Calculated properties

## FeNbF6 (Fm-3m), -1% (001) biaxial strain
DFT-PBEsol results
average volume per atom: 15.7 Å3/atom
experimental value: unstrained FeNbF6 (R-3): volume = 14.92 Å³/atom (diffraction)